Calculated properties

1. LiTl2IrCl6 (space group P-3m1): r2SCAN+rVV10 (remark: without LO-TO splitting) maximum zone-center phonon frequency (no LO-TO splitting) 354 cm⁻¹
2. orthorhombic Be1 La2 O4 (space group Pnma): r²SCAN (remark: without LO-TO splitting) maximum zone-center phonon frequency (no LO-TO splitting) 759 cm⁻¹
3. TlLaS2 (space group R-3m): r2SCAN+rVV10 (remark: without LO-TO splitting) maximum zone-center phonon frequency (no LO-TO splitting) 246 cm⁻¹
4. spinel SnGe<sub>2</sub>N<sub>4</sub>: r²SCAN (remark: without LO-TO splitting) maximum zone-center phonon frequency (no LO-TO splitting) 850 cm⁻¹
5. orthorhombic B3 Na3 O9 Sm2 (space group Ama2): r²SCAN (remark: without LO-TO splitting) maximum zone-center phonon frequency (no LO-TO splitting) 1375 cm⁻¹
6. monoclinic tricalcium tungstate (space group P2<sub>1</sub>/c): HSE06 (remark: without LO-TO splitting) maximum zone-center phonon frequency (no LO-TO splitting) 830 cm⁻¹ [experiment: highest zone-centre phonon 811 cm⁻¹ (powder, Raman)]
7. trigonal Ca1 Cd2 P2 (space group P-3m1): r²SCAN (remark: without LO-TO splitting) maximum zone-center phonon frequency (no LO-TO splitting) 256 cm⁻¹
8. ZrPdSn (space group F-43m): r²SCAN (remark: without LO-TO splitting) maximum zone-center phonon frequency (no LO-TO splitting) 195 cm⁻¹
9. Rb2ZrAs2 (space group Ibam): r2SCAN+rVV10 (remark: without LO-TO splitting) maximum zone-center phonon frequency (no LO-TO splitting) 295 cm⁻¹
10. ScCl3 (space group R-3): r²SCAN (remark: without LO-TO splitting) maximum zone-center phonon frequency (no LO-TO splitting) 356 cm⁻¹
11. monoclinic H1 La1 Li2 O3 (space group P2<sub>1</sub>/m): HSE06 (remark: without LO-TO splitting) maximum zone-center phonon frequency (no LO-TO splitting) 3856 cm⁻¹
12. monoclinic K1 Sc1 Se3 Zn1 (space group P2<sub>1</sub>/m): r2SCAN+rVV10 (remark: without LO-TO splitting) maximum zone-center phonon frequency (no LO-TO splitting) 283 cm⁻¹
13. α-bismuth orthotantalate: HSE06 (remark: without LO-TO splitting) maximum zone-center phonon frequency (no LO-TO splitting) 915 cm⁻¹
14. rhombohedral O13 Pb3 Ta4 (space group R3m): HSE06 (remark: without LO-TO splitting) maximum zone-center phonon frequency (no LO-TO splitting) 898 cm⁻¹
15. hexagonal Li1 P1 Sn1 (space group P6<sub>3</sub>mc): r2SCAN+rVV10 (remark: without LO-TO splitting) maximum zone-center phonon frequency (no LO-TO splitting) 324 cm⁻¹
16. BaLaCuS3 (space group Cmcm): r²SCAN (remark: without LO-TO splitting) maximum zone-center phonon frequency (no LO-TO splitting) 305 cm⁻¹
17. orthorhombic rubidium germanium tribromide (space group Pna2<sub>1</sub>): r2SCAN+rVV10 (remark: without LO-TO splitting) maximum zone-center phonon frequency (no LO-TO splitting) 216 cm⁻¹
18. beta-tantalum oxide nitride: r²SCAN (remark: without LO-TO splitting) maximum zone-center phonon frequency (no LO-TO splitting) 845 cm⁻¹ [experiment: highest zone-centre phonon 835 cm⁻¹ (powder, Raman at ambient conditions)]
19. tetragonal thallium gallium selenide (space group I4/mcm): r2SCAN+rVV10 (remark: without LO-TO splitting) maximum zone-center phonon frequency (no LO-TO splitting) 276 cm⁻¹
20. KTa4O8F5 (space group C2221): r²SCAN (remark: without LO-TO splitting) maximum zone-center phonon frequency (no LO-TO splitting) 939 cm⁻¹
21. monoclinic Ag2 Sb1 Te4 Tl3 (space group C2/m): r2SCAN+rVV10 (remark: without LO-TO splitting) maximum zone-center phonon frequency (no LO-TO splitting) 127 cm⁻¹
22. NaHfF5 (space group Pnma): r²SCAN (remark: without LO-TO splitting) maximum zone-center phonon frequency (no LO-TO splitting) 611 cm⁻¹
23. beta-vanadium oxyphosphate: r²SCAN (remark: without LO-TO splitting) maximum zone-center phonon frequency (no LO-TO splitting) 1181 cm⁻¹
24. cubic K1 O1 Rb1 (space group F-43m): GGA-PBEsol (remark: without LO-TO splitting) maximum zone-center phonon frequency (no LO-TO splitting) 188 cm⁻¹